Simulation summary

When FeCo$_{2}$NiN in #123 is calculated with hybrid DFT (HSE06), the mean atomic volume is 11 Å³ per atom.
We ran r2SCAN+rVV10 on Rb$_{2}$CaThS$_{4}$ in #10 and found that its mean atomic volume is 29 Å³ per atom.
When InAl$_{2}$PAs$_{2}$ in #119 is calculated with PET-MAD-S 1.6 (machine-learned potential), the mean atomic volume is 24 Å³ per atom.
We ran DFT (LDA) on SnPbSi in #156 and found that its mean atomic volume is 29 Å³ per atom.
When Al$_{4}$Se$_{3}$STe$_{2}$ in #5 is calculated with hybrid DFT (HSE06), the mean atomic volume is 26 Å³ per atom.
We ran hybrid DFT (HSE06) on RbK2ReO4 in I-4 (-1.6% biaxial strain in the (001) plane) and found that its mean atomic volume is 20 Å³ per atom.
When ZrTa$_{2}$Rh$_{9}$ in #164 (ε_[11$\bar{2}$0] = -1%, uniaxial) is calculated with DFT (r2SCAN), the mean atomic volume is 15 Å³ per atom.
When BeZn$_{3}$Se$_{4}$ in #115 is calculated with MACE-MPA-0+D3(BJ) (machine-learned potential), the mean atomic volume is 21 Å³ per atom.
When LuTaN$_{2}$O in #42 is calculated with DFT (r2SCAN), the mean atomic volume is 12 Å³ per atom.
When MoN in P63/mmc (+1.2% biaxial strain in the (10-10) plane) is calculated with hybrid DFT (HSE06), the mean atomic volume is 10 Å³ per atom. Experimentally, unstrained MoN (P63mc) has a volume of 10.01 Å³/atom (diffraction).
We ran TM on MnP-type PtGe in Pnma and found that its mean atomic volume is 16 Å³ per atom. Measurements on it find a volume of 16.08 Å³/atom (diffraction).
When BaSr3S4 in P4/mmm is calculated with DFT (r2SCAN), the mean atomic volume is 29 Å³ per atom.
When YTaN$_{2}$O in #26 is calculated with DFT-PBEsol, the mean atomic volume is 12 Å³ per atom.
We ran WC on AgIn$_{2}$PSe$_{2}$ in #119 and found that its mean atomic volume is 27 Å³ per atom.
We ran DFT-PBEsol on RbAu2PSe4 in I222 (at 1.5 GPa) and found that its mean atomic volume is 26 Å³ per atom.
When L12 Ni3Fe in Pm-3m is calculated with LAK, the mean atomic volume is 11 Å³ per atom. In the lab, it shows a volume of 11.14 Å³/atom (diffraction).
When BSi2As in I-42d is calculated with SOGGA, the mean atomic volume is 16 Å³ per atom.
When MnFe$_{2}$CuN in #123 is calculated with MACE-MPA-0 (machine-learned potential), the mean atomic volume is 11 Å³ per atom.
When IrRh$_{7}$ in #225 is calculated with rMS-RPBEl, the mean atomic volume is 14 Å³ per atom.
When La$_{2}$Sr$_{2}$S$_{3}$OCl$_{2}$ in #6 is calculated with hybrid DFT (HSE06), the mean atomic volume is 37 Å³ per atom.
When In2AlGaP3As in Cm (-0.5% biaxial strain in the (010) plane) is calculated with MACE-MPA-0+D3(BJ) (machine-learned potential), the mean atomic volume is 23 Å³ per atom.
When Cs$_{2}$TeCl$_{4}$I$_{2}$ in #139 is calculated with r2SCAN+rVV10, the mean atomic volume is 36 Å³ per atom.
We ran DFT-PBEsol on CaCdAg$_{4}$S$_{4}$ in #12 and found that its mean atomic volume is 20 Å³ per atom.
When ordered Sn$_{0.5}$Ge$_{0.25}$Si$_{0.25}$ in #8 is calculated with mBEEF, the mean atomic volume is 22 Å³ per atom.
When SnHg2Zn2Te5 in R3m is calculated with r2SCAN+D3(BJ), the mean atomic volume is 34 Å³ per atom.
When Ga4S4TeSe in Imm2 is calculated with DFT (r2SCAN), the mean atomic volume is 26 Å³ per atom.
We ran DFT (r2SCAN) on Ba2MgIn3 in Cm (+1.5% biaxial strain in the (001) plane) and found that its mean atomic volume is 34 Å³ per atom.
When LaCo$_{2}$B$_{2}$ in #139 (under an applied pressure of 12 GPa) is calculated with hybrid DFT (HSE06), the mean atomic volume is 12 Å³ per atom.
We ran hybrid DFT (HSE06) on beta-bismuth tetratitanate (-2% (001) biaxial strain) and found that its mean atomic volume is 12 Å³ per atom. As measured, unstrained Bi2Ti4O11 (C2/m) has a volume of 12.24 Å³/atom (diffraction).
When PtMn in P4/mmm (+1.6% uniaxial strain along [001]) is calculated with MACE-MPA-0 (machine-learned potential), the mean atomic volume is 15 Å³ per atom. When unstrained PtMn (P4/mmm) is measured, the volume is 14.66 Å³/atom (diffraction).
We ran vdW-DF2 on NaNCO in #160 and found that its mean atomic volume is 14 Å³ per atom. In the lab, it shows a volume of 13.93 Å³/atom (diffraction).
We ran r2SCAN+D3(BJ)-ATM+SOC on MgYIr2Ga2 in P-3m1 (-1% biaxial strain in the (0001) plane) and found that its mean atomic volume is 17 Å³ per atom.